{"compound": "PdCo3Si4", "space_group": "R3", "method": "vdW-DF", "density of states within about 0.2 eV of the Fermi level [states/eV per atom]": 0.431}
{"compound": "InAl2P2Sb", "space_group": "I-4m2", "method": "GGA-PBEsol", "energy of formation [eV per atom]": -0.26}
{"compound": "V2Ir3", "space_group": "Immm", "system": "at 12 GPa", "method": "GGA-PBEsol", "lowest optical phonon at the zone centre (negative if imaginary) [cm⁻¹]": 93.96}
{"compound": "Au2Ga2Sn", "space_group": "P-3m1", "method": "SCAN+rVV10", "volume [Å³ per atom]": 20.0}
{"compound": "RbCdAsBr3Cl3", "space_group": "P1", "system": "on the lattice of RbCdSbBr3Cl3", "method": "GGA-PBEsol", "lowest optical phonon at the zone centre (negative if imaginary) [cm⁻¹]": 28.93}
{"compound": "MoN2", "space_group": "Fd-3m", "method": "r²SCAN", "density [g/cm³]": 2.706, "mean distance to the nearest neighbour [Å]": 1.835, "lattice constant a [Å]": 8.474, "mean distance from the Mo site to its 4 nearest neighbours [Å]": 1.835}
{"compound": "Ru3Ir", "space_group": "P-6m2", "method": "MS2", "energy of formation [eV per atom]": -0.03}
{"compound": "W3Ta", "space_group": "R-3m", "method": "HISS", "density of states within about 0.4 eV of the Fermi level [states/eV per atom]": 0.317}
{"compound": "NaGeSb", "space_group": "P63mc", "system": "+2% biaxial strain in the (0001) plane, other dimensions held", "method": "GGA-PBEsol", "lowest optical phonon at the zone centre (negative if imaginary) [cm⁻¹]": 30.85}
{"compound": "Cd3Zn3SeTe5", "space_group": "P3m1", "system": "+2% uniaxial strain along [0001]", "method": "GGA-PBEsol", "energy relative to the unstrained cell [meV/atom]": 2.664, "uniaxial stress, positive in tension [GPa]": 1.436}
{"compound": "BaV2P2", "space_group": "I4/mmm", "method": "HSE", "lowest optical phonon at the zone centre (negative if imaginary) [cm⁻¹]": 104.8}
{"compound": "wurtzite CdS", "space_group": "P63mc", "system": "+0.5% uniaxial strain along [1-100]", "method": "GGA-PBEsol", "volume [Å³ per atom]": 24.9, "observed": "unstrained CdS (P63mc): volume 25.12 Å³/atom (diffraction)"}
{"compound": "ZnC4H4Se2S2", "space_group": "C2", "method": "r²SCAN", "mean distance from S to its nearest neighbour [Å]": 1.672, "mean distance from Se to its nearest neighbour [Å]": 1.841}
{"compound": "B2AsP", "space_group": "P-4m2", "method": "PET-OMAD-S (machine-learned potential)", "volume [Å³ per atom]": 12.6}
{"compound": "Pb3Si11", "space_group": "I-4m2", "method": "HSE", "calculated band gap [eV]": 0.00}
{"compound": "LiLuNiSn", "space_group": "F-43m", "method": "HSE", "energy of formation [eV per atom]": -0.65}